First-principles data

| formula | space group | case | measured | theory | remark | result |
|---|---|---|---|---|---|---|
| VSeTe | P3m1, trigonal | - | - | PBE+D3(BJ) | - | N(E) within ~0.4 eV of EF 0.601 states/eV per atom; spin polarisation near the Fermi level -23.85 %; highest spin moment of any atom 0.804 μ_B |
| Hf2ZrCN2 | I4/mmm | - | - | MACE-MPA-0 (machine-learned potential) | - | lowest ω_opt(Γ) (< 0 if imaginary) 106.1 1/cm |
| chalcopyrite GaAgSe₂ | - | -3.6% biaxial strain in the (001) plane | unstrained GaAgSe2 (I-42d): volume 24.26 Å³/atom (diffraction) | GGA-PBE | - | average volume per atom 25 Å^3/atom |
| Ga₂InAlS₆ | R3, rhombohedral | +3.6% shear strain between [0001] and [1-100] | - | PBE+D3(BJ) | - | effective mass of electrons 0.12 m_0 |
| ThAg₂N₂ | P3̄, trigonal | at 6 GPa | - | HSE06+D4 | - | calculated minimum direct band gap 1.521 eV |
| NiPtGeSi | P4mm, tetragonal | - | - | GGA-PBE | - | formation energy per atom -0.3 eV atom⁻¹ |
| SnSi₇ | P4̄3m, cubic | +1.5% uniaxial strain along [110], other dimensions held | - | GFN1-xTB (tight binding) | without LO-TO splitting | highest-frequency Γ mode without LO–TO splitting 431 1/cm |
| NiBrI | R3m, rhombohedral | -2% biaxial strain in the (0001) plane | - | rev-vdW-DF2 | - | average volume per atom 25 Å^3/atom |
| wurtzite AlAs | - | - | AlAs (zinc blende, F-43m): highest zone-centre phonon 363 cm⁻¹ (Raman) | DFT-LDA | without LO-TO splitting | highest-frequency Γ mode without LO–TO splitting 363 1/cm |
| VTaC₂ | R3̄m, rhombohedral | - | - | GGA-PBE | - | average volume per atom 10 Å^3/atom |
| HfS₂ | - | 2D slab, +2% uniaxial strain along a shortest lattice vector, other dimensions held | - | GGA-PBEsol | - | ionisation energy 6.5 eV |
| NbLaO₄ | P4̄m2, tetragonal | - | NbLaO4 (monoclinic fergusonite, C2/c): band gap 4.35 eV (powder, UV-vis diffuse reflectance) | GW (G0W0 from PBE) | - | calculated band gap 2.4 eV |
| zinc-blende InSb | F4̄3m, cubic | +1% uniaxial strain along [001], other dimensions held | - | CHGNet 0.3.0 (machine-learned potential) | - | strain energy per atom 0.497 meV per atom; σ_uniaxial (tensile > 0) 0.476 GPa |
| Zn₂Cd₃S₅ | R3m, rhombohedral | +2% uniaxial strain along [11-20] | - | GGA-PBE | - | hole effective mass (harmonic mean over directions) 0.366 m_0; strain energy per atom 1.499 meV per atom; σ_uniaxial (tensile > 0) 1.117 GPa |
| monoclinic Nb₆C₅ | - | -1.2% uniaxial strain along [100] | - | GGA-PBEsol | - | N(E) within ~0.4 eV of EF 0.349 states/eV per atom |
| CdZn5S6 | P3m1 | at 1 GPa | - | GGA-PBEsol | - | effective mass of electrons 0.17 m_0 |
| Pt₂GeSi | Pmc2₁, orthorhombic | - | - | PET-OMat-S (machine-learned potential) | - | lowest ω_opt(Γ) (< 0 if imaginary) -33.20 1/cm |
| Cd₃Zr | I4/mmm, tetragonal | - | - | revTPSS | doubtful: it includes the strain energy of another functional's geometry | formation energy per atom -0.1 eV atom⁻¹ |
| NbTi₂C₂N | I4mm, tetragonal | - | - | PET-OMat-S (machine-learned potential) | - | formation energy per atom -1.1 eV atom⁻¹ |
| Hg6SeS2Te3 | P31m | - | - | GGA-PBEsol | - | formation energy per atom -0.1 eV atom⁻¹ |
| Sn2Ge2SeSTe2 | Pm | +1.5% biaxial strain in the (001) plane | - | DFT-LDA | doubtful | strain energy per atom 2.012 meV per atom |
| SbGa₄AlN₆ | P3m1, trigonal | - | - | PET-MAD-S 1.6 (machine-learned potential) | - | formation energy per atom -0.5 eV atom⁻¹ |
| Al5P3As2 | R3m | - | - | GGA-PBEsol | - | effective mass of electrons 0.32 m_0 |
| ZrN | Fm-3m | on the lattice of NbN | unstrained ZrN (Fm-3m): C11 471 GPa (295 K, neutron scattering); unstrained ZrN (cubic rocksalt, Fm-3m): shear modulus 157 GPa; unstrained ZrN (fcc, Fm-3m): Young's modulus 510 GPa; unstrained ZrN (rock salt, Fm-3m): C12 88 GPa | revPBE | - | N(E) within ~0.2 eV of EF 0.302 states/eV per atom; ⟨vF⟩ 10.92 10⁵ m/s; modulus of rigidity (Hill average) 191.1 GPa; E_Hill 492.4 GPa; C11 848.0 GPa; C12 157.9 GPa |